First-principles data

NbVO4 [Cmmm, no. 65] was studied in PBE, where its volume equals 11.2 Å3/atom.
Within CHGNet 0.3.0 (machine-learned potential), InAl3NAs3 [Cm, no. 8] ((001)-plane biaxial strain: +1%) is found to have a volume of 21.3 Å3/atom.
BaSrTi2O6 (BST50) [P4mm, no. 99] was studied in optB88-vdW, where its volume equals 12.8 Å3/atom.
Experiment gives CsPbI2Br (P21/m) a volume of 48.16 Å³/atom (295 K, diffraction). CsPbI2Br perovskite [P4/mmm, no. 123] was studied in r2SCAN+D3(BJ), where its volume equals 47.1 Å3/atom.
Within PBE, Al5NP4 [Imm2, no. 44] is found to have a volume of 18.4 Å3/atom.
Experiment gives unstrained Cu (Fm-3m) a volume of 11.81 Å³/atom (diffraction). hcp Cu [P63/mmc] (+0.8% biaxial strain in the (0001) plane) was studied in GFN1-xTB (tight binding), where its volume equals 14.1 Å3/atom.
Ge2C [Imm2, no. 44] was studied in r2SCAN, where its volume equals 15.0 Å3/atom.
SrPbAsI [Pmm2] (at 1.5 GPa) was studied in PET-OMAD-S (machine-learned potential), where its volume equals 41.8 Å3/atom.
CdZn7S6Te2 [P3m1, no. 156] ((11-20)-plane biaxial strain: +1.5%) was studied in PET-OMAD-S (machine-learned potential), where its volume equals 22.4 Å3/atom.
Within Stillinger-Weber (force field), Zn2SSe [P-4m2, no. 115] ((110)-plane biaxial strain: +0.75%) is found to have a volume of 21.6 Å3/atom.
1T-SnSSe (P = 1 GPa) was studied in PET-OMAD-S+D3(BJ) (machine-learned potential), where its volume equals 21.7 Å3/atom.
As measured, MgCu2O3 (Pmmn) at ambient pressure has a volume of 9.94 Å³/atom (diffraction). Within SevenNet-l3i5 (machine-learned potential), MgCu2O3 [P3m1, no. 156] (P = 16 GPa) is found to have a volume of 10.6 Å3/atom.
Cs2Ag2SiGeO6 [C2, no. 5] was studied in r2SCAN, where its volume equals 17.9 Å3/atom.
Within PBEsol, Li2Co3TaO8 [R-3m, no. 166] (under uniaxial strain of +1% in the [0001] direction) is found to have a volume of 9.6 Å3/atom.
Within SevenNet-l3i5 (machine-learned potential), Cu2HgHfS4 [I-42m, no. 121] is found to have a volume of 21.7 Å3/atom.
Within PBEsol, Pb2LaTaO6 [C2/m] is found to have a volume of 15.3 Å3/atom.
Within SevenNet-0+D3(BJ) (machine-learned potential), Mo2SSe3 [P3m1, no. 156] ((0001)-plane biaxial strain: -1.5%) is found to have a volume of 19.0 Å3/atom.
Within PBEsol, TaAs (tantalum arsenide) [F-43m, no. 216] is found to have a volume of 23.7 Å3/atom.
Within PBE, Bi2VSbO8 [I-4, no. 82] is found to have a volume of 13.7 Å3/atom.
MnTa2W2Cr [C2/m] was studied in r2SCAN (remark: doubtful), where its volume equals 15.6 Å3/atom.
InAlGa2N3P [Pm] (-2% biaxial strain in the (001) plane) was studied in PBE, where its volume equals 14.3 Å3/atom.
CaAgCoAs2 [I-4m2, no. 119] ((110)-plane biaxial strain: -0.75%) was studied in PET-OMat-S (machine-learned potential) (remark: not the ground state), where its volume equals 18.9 Å3/atom.
In experiments on unstrained WB2 (P63/mmc), the volume is 8.91 Å³/atom (diffraction). Within r2SCAN, hP12-tungsten diboride [P63/mmc, no. 194] ((10-10)-plane biaxial strain: -1.6%) is found to have a volume of 8.9 Å3/atom.
Within PBE, Hf9Mo3CrGa [P63/mmc] is found to have a volume of 19.8 Å3/atom.
Within PET-MAD-S 1.6 (machine-learned potential), Ag3Cu3Sn2 [Pmm2, no. 25] ((100)-plane biaxial strain: -0.75%) is found to have a volume of 16.4 Å3/atom.
cubic perovskite CsCdF3 [Pm-3m] was studied in PBEsol, where its volume equals 17.8 Å3/atom.
SnGeSi [Imm2, no. 44] ((100)-plane biaxial strain: -0.8%) was studied in r2SCAN, where its volume equals 25.1 Å3/atom.
Within PBEsol, CdHgZnS3 [P3m1, no. 156] is found to have a volume of 23.1 Å3/atom.
Experiment gives unstrained CdSiO3 (P21/c) a volume of 12.62 Å³/atom (293 K, diffraction). Within PBE, CdSiO3 [C2/m] (-3% biaxial strain in the (100) plane) is found to have a volume of 13.3 Å3/atom.
When AlAs (F-43m) is measured, the volume is 22.67 Å³/atom (diffraction). Within PBE, AlAs (aluminum arsenide) is found to have a volume of 23.5 Å3/atom.
In the lab, unstrained CuInO2 (R-3m) shows a volume of 13.60 Å³/atom (diffraction). Within PBE+D3(BJ), 2H-copper indium oxide [P63/mmc, no. 194] ((0001)-plane biaxial strain: +3.6%) is found to have a volume of 14.9 Å3/atom.
As measured, MgF2 (P42/mnm) has a volume of 10.87 Å³/atom (diffraction). rutile MgF2 [P42/mnm] was studied in LDA, where its volume equals 10.4 Å3/atom.